Q: What does PBEsol give for YAgO2 (space group P63/mmc) (remark: doubtful: it includes the strain energy of another functional's geometry)?
A: The total-energy difference E − E_P-6m2 is -360.8 meV/atom.

Q: What does PBE give for Al2InP3 (space group P3m1)?
A: The lattice parameter a is 3.995 Å, the unit-cell parameter c is 9.807 Å, the ρ_calc is 3.205 g/cm^3 and the mean nearest-neighbor separation is 2.407 Å.

Q: What does PBE+D3(BJ) give for β-antimony telluride?
A: The shortest center-to-vertex distance in the Sb coordination polyhedron is 2.873 Å and the longest Sb bond length in the first coordination shell is 3.289 Å.

Q: What does PBEsol give for Cd2MgO4Zn (space group Pm) (-1.6% biaxial strain parallel to (100))?
A: The lattice parameter a is 5.416 Å, the lattice parameter b is 3.353 Å, the unit-cell parameter c is 6.031 Å, the ρ_calc is 5.738 g/cm^3, the mean nearest-neighbor separation is 2.014 Å and the shortest center-to-vertex distance in the Cd coordination polyhedron is 2.171 Å.

Q: What does PBE+D3(BJ) give for alumina (space group R-3) (under uniaxial strain of +2% in the [0001] direction)?
A: The m_e* is 0.39 m₀.

Q: What does PBEsol give for Mg5S2Se2Te (space group Imm2)?
A: The m_e* is 0.20 m₀.

Q: What does rev-vdW-DF2 give for zinc-blende gallium nitride (space group F-43m) (+3% biaxial strain parallel to (110))?
A: The m_e* is 0.10 m₀.
As measured, unstrained GaN (zincblende, F-43m) has an electron mass of 0.15 m_e.

Task: estimate the MACE-MPA-0 (machine-learned potential) result for hafnium silicate (space group P-4m2).
Answer: formation energy -2.80 eV/atom
Experimentally, HfSiO4 (I41/amd) has a formation enthalpy of -2050 kJ/mol (powder, 298 K, drop solution calorimetry).

Q: What does LDA give for ordered In0.5Al0.5Sb (space group P-4m2) (-1.5% biaxial strain parallel to (001))?
A: The lowest optical-branch frequency at the BZ center (negative for an imaginary mode) is 43.94 cm^-1.

Task: estimate the PBE0 result for InGaAlN3 (space group Cc) (+1.6% uniaxial strain along [010], other dimensions held).
Answer: theoretical VBM–CBM gap 3.30 eV

Task: estimate the optB88-vdW result for Mo3S8Ta (space group P-6m2).
Answer: mean atomic volume 18.7 A^3/atom

Task: estimate the MACE-MPA-0 (machine-learned potential) result for Ag5CuBi2 (space group Pmm2).
Answer: lowest optical-branch frequency at the BZ center (negative for an imaginary mode) 31.55 cm^-1